{"formula": "B2CSe", "sg": "I-42d", "xc": "MN12-L", "theoretical energy band gap [eV]": 1.22}
{"formula": "CdSnZn2Te4", "sg": "I-4", "xc": "r2SCAN-L", "remark": "doubtful: it includes the strain energy of another functional's geometry", "formation energy [eV per atom]": -0.36}
{"formula": "ordered Cs0.5K0.5NaTe", "sg": "P4mm", "xc": "PET-OMat-S (machine-learned potential)", "isotropic shear modulus μ (Hill approximation) [GPa]": 7.27, "aggregate Young's modulus Y (VRH) [GPa]": 18.78, "elastic stiffness constant C11 [GPa]": 28.21, "elastic stiffness constant C12 [GPa]": 6.07, "elastic stiffness constant C13 [GPa]": 11.59, "elastic stiffness constant C33 [GPa]": 20.92}
{"formula": "Zr2SiN", "sg": "R-3m", "case": "with the lattice vectors of Zr2AlN", "xc": "DFT (r2SCAN)", "average nearest-neighbor distance [Å]": 2.455, "average distance from the Si site to its 12 nearest neighbors [Å]": 3.102}
{"formula": "Nb3Pd2", "sg": "I4/mmm", "case": "+3% isotropic strain within the (001) plane", "xc": "DFT-PBEsol", "average DOS within approximately ±0.2 eV of the Fermi level [states/eV per atom]": 0.883, "elastic strain energy [meV per atom]": 30.68, "mean in-plane stress σ∥ (positive = tensile) [GPa]": 9.429}
{"formula": "CdPbBr6", "sg": "R-3", "xc": "DFT-PBEsol", "remark": "doubtful: the gap is so narrow that the bands may be inverted", "orientationally averaged effective hole mass (harmonic average) [m0]": 0.352}
{"formula": "AgAlTe2", "sg": "P3m1", "xc": "r2SCAN+D3(BJ)", "cell volume per atom [Å³/atom]": 26.5, "experimental value": "AgAlTe2 (I-42d): volume 29.31 Å³/atom (diffraction)"}
{"formula": "BaMg2Bi2O8", "sg": "R-3", "xc": "r2SCAN+D3(BJ)-ATM", "cell volume per atom [Å³/atom]": 14.4}
{"formula": "NbZrTa2Si2", "sg": "I4mm", "xc": "DFT (r2SCAN)", "lowest zone-center optical phonon frequency (negative if imaginary) [cm-1]": 122.9}
{"formula": "CaMg3H4As4", "sg": "P2", "xc": "vdW-DF-cx", "theoretical energy band gap [eV]": 0.86}
{"formula": "Ti3NbPd2", "sg": "P4/mmm", "xc": "PET-OMat-S (machine-learned potential)", "lowest zone-center optical phonon frequency (negative if imaginary) [cm-1]": 83.98}
{"formula": "ζ′-Au5Sn", "case": "at a pressure of 15 GPa", "xc": "rev-vdW-DF2", "average DOS within approximately ±0.2 eV of the Fermi level [states/eV per atom]": 0.255}
{"formula": "Mg2Zn4S3Te3", "sg": "P3m1", "case": "on the lattice of Cd2Zn4S3Te3", "xc": "PBEsol0", "theoretical energy band gap [eV]": 1.89}
{"formula": "NaHg2GaS4", "sg": "I-42m", "case": "on the lattice of AgHg2GaS4", "xc": "DFT (r2SCAN)", "remark": "without LO-TO splitting", "highest phonon wavenumber at q = 0 (without LO–TO splitting) [cm-1]": 353}
{"formula": "ordered CrTe1.25Se0.75", "sg": "R3", "xc": "DFT (LDA)", "remark": "doubtful: it includes the strain energy of another functional's geometry", "formation energy referenced to the Pa-3 phases of CrSe2 and CrTe2 [meV per atom]": 32.13}
{"formula": "CuPt-ordered Ga2AsSb", "sg": "R3m", "xc": "r2SCAN+D4", "remark": "doubtful: it includes the strain energy of another functional's geometry", "formation energy [eV per atom]": -0.29}
{"formula": "VIr3", "sg": "Pm-3m", "xc": "BEEF-vdW", "cell volume per atom [Å³/atom]": 14.2, "experimental value": "volume 13.85 Å³/atom (diffraction)"}
{"formula": "SrTaO3", "sg": "P4/mbm", "xc": "DFT-PBEsol", "incompressibility [GPa]": 185}
{"formula": "MgHgZnSe3", "sg": "Pmm2", "xc": "TM", "theoretical lowest direct band-gap energy E_dir [eV]": 0.765}
{"formula": "BaAuCuZn", "sg": "R3m", "xc": "DFT-PBEsol", "orientation-averaged ρλ product [10⁻¹⁶ Ω m²]": 13.29, "in-plane ρ0 × λ (⊥ c) [10⁻¹⁶ Ω m²]": 11.18, "bulk resistivity × MFP, c direction [10⁻¹⁶ Ω m²]": 21.40, "polycrystalline Poisson's ratio ν (Hill average)": 0.326, "vL (polycrystal) [km s⁻¹]": 3.139, "isotropic aggregate VS [km s⁻¹]": 1.595}
{"formula": "RbYSeTe", "sg": "R3m", "xc": "hybrid DFT (HSE06)", "theoretical energy band gap [eV]": 2.19}
{"formula": "IrPtCu2", "sg": "P4mm", "case": "with the lattice vectors of IrNiCu2", "xc": "DFT (r2SCAN)", "in-plane ρ0 × λ (⊥ c) [10⁻¹⁶ Ω m²]": 6.167, "bulk resistivity × MFP, c direction [10⁻¹⁶ Ω m²]": 11.04}
{"formula": "SnPbSeTe", "sg": "Pmm2", "xc": "hybrid DFT (HSE06)", "cell volume per atom [Å³/atom]": 32.3}
{"formula": "LaRu", "sg": "Pm-3m", "xc": "DFT-PBEsol", "formation energy [eV per atom]": 0.03}
{"formula": "Ba2Rh", "sg": "P-3m1", "case": "with the lattice vectors of Ba2Au", "xc": "HISS+SOC", "theoretical energy band gap [eV]": 0.00}
{"formula": "RaBa2Se3", "sg": "P-3m1", "xc": "hybrid DFT (HSE06)", "highest Γ-point phonon frequency of the simulation cell [cm-1]": 153.3}
{"formula": "Sc4HfCu", "sg": "P4/mmm", "xc": "r2SCAN+rVV10", "average DOS within approximately ±0.2 eV of the Fermi level [states/eV per atom]": 1.112}
{"formula": "ErWO4", "sg": "Cmmm", "xc": "DFT-PBEsol", "ρ [g/cc]": 8.940, "average nearest-neighbor distance [Å]": 1.987, "average distance from the Er site to its 6 nearest neighbors [Å]": 2.242}
{"formula": "Au2Cu2SnSb", "sg": "I4mm", "case": "+2% isotropic strain within the (001) plane", "xc": "DFT (r2SCAN)", "remark": "without LO-TO splitting", "highest phonon wavenumber at q = 0 (without LO–TO splitting) [cm-1]": 177}
{"formula": "ordered Cu2Sn0.5Ge0.5S3", "sg": "Cm", "xc": "PET-OMAD-S (machine-learned potential)", "isotropic shear modulus μ (Hill approximation) [GPa]": 26.54, "aggregate Young's modulus Y (VRH) [GPa]": 71.49, "highest Γ-point phonon frequency of the simulation cell [cm-1]": 364.9, "formation energy referenced to the Imm2 phases of Cu2GeS3 and Cu2SnS3 [meV per atom]": 2.933, "polycrystalline Poisson's ratio ν (Hill average)": 0.347, "vL (polycrystal) [km s⁻¹]": 4.899}
{"formula": "Ga7As6N", "sg": "I-4m2", "xc": "PET-MAD-S 1.6+D3(BJ) (machine-learned potential)", "lowest zone-center optical phonon frequency (negative if imaginary) [cm-1]": 50.40, "mean κ_lat (T = 300 K) [W/m-K]": 8.873, "in-plane (⊥ c) lattice thermal conductivity at 300 K [W/m-K]": 9.938, "orientation-averaged phonon thermal conductivity at 300 K for isotopically pure material [W/m-K]": 8.946}
{"formula": "zinc blende MgTe", "case": "-2% uniaxial deformation along [110]", "xc": "PET-OMAD-S (machine-learned potential)", "cell volume per atom [Å³/atom]": 33.2, "experimental value": "unstrained MgTe (P63mc): volume 33.00 Å³/atom (diffraction)"}